{"formula": "Ca2SrF6(100) surface", "sg": "I4/mmm", "case": "5.9 Å film", "xc": "GGA-PBEsol", "electron affinity [eV]": 1.0}
{"formula": "3C-silicon carbide(110) surface", "sg": "F-43m", "case": "4.6 Å film, hydrogen-capped", "xc": "HSE06@PBE", "electron affinity [eV]": 2.2}
{"formula": "InSc3N4(010) surface", "sg": "C2/m", "case": "6.5 Å film", "xc": "GGA-PBE", "electron affinity [eV]": 3.2}
{"formula": "Ca2PI(11-20) surface", "sg": "R-3m", "case": "12.9 Å film", "xc": "AM05", "electron affinity [eV]": 1.8}
{"formula": "Ga2Al3P2As3", "sg": "Imm2", "case": "(100) surface, 4.0 Å film", "xc": "PBE+D3(BJ)", "electron affinity [eV]": 3.7}
{"formula": "PtSnS4", "sg": "P2/m", "case": "2D form, 2 layers", "xc": "HSE06@PBE", "electron affinity [eV]": 4.6}
{"formula": "2H-MoTe2", "sg": "P63/mmc", "case": "sheet, 1 layer", "xc": "HSE06@PBE", "electron affinity [eV]": 3.3, "experiment": "MoTe2 (P63/mmc): electron affinity 4.14 eV (film, 5.6 nm, UPS valence edge combined with the Tauc gap)"}
{"formula": "Sb3Ga3Se6Te2S", "case": "2D form", "xc": "PBE+D3(BJ)", "remark": "doubtful", "electron affinity [eV]": 4.3}
{"formula": "CsCNS(100) surface", "sg": "Pnma", "case": "4.0 Å film", "xc": "GGA-PBEsol", "electron affinity [eV]": 1.5}
{"formula": "Ge3SSeTe(010) surface", "sg": "Cm", "case": "4.0 Å film", "xc": "GGA-PBEsol", "electron affinity [eV]": 4.0}
{"formula": "delafossite silver indium oxide(11-20) surface", "case": "6.6 Å film", "xc": "LAK", "electron affinity [eV]": 4.4}
{"formula": "Sn2SbCl", "sg": "R-3m", "case": "(11-20) surface, 9.0 Å film", "xc": "HSE", "remark": "doubtful: the step to a band edge, which was taken from another method's bands, may not hold here", "electron affinity [eV]": 3.9}
{"formula": "BiSbS3", "sg": "Cm", "case": "2D form, 3 layers", "xc": "PBE+D3", "remark": "doubtful", "electron affinity [eV]": 5.5}
{"formula": "monoclinic InSe", "sg": "C2/m", "case": "sheet, 2 layers", "xc": "r2SCAN+rVV10", "electron affinity [eV]": 3.8, "experiment": "InSe (layered, R3m): electron affinity 4.45 eV (few layers)"}
{"formula": "GeSSe", "sg": "P3m1", "case": "2D form, 4 layers", "xc": "HSEsol", "remark": "doubtful: the step to a band edge, which was taken from another method's bands, may not hold here", "electron affinity [eV]": 5.4}
{"formula": "Zn3MgO4(11-20) surface", "sg": "P3m1", "case": "6.5 Å film", "xc": "PBE+D3(BJ)", "electron affinity [eV]": 3.6}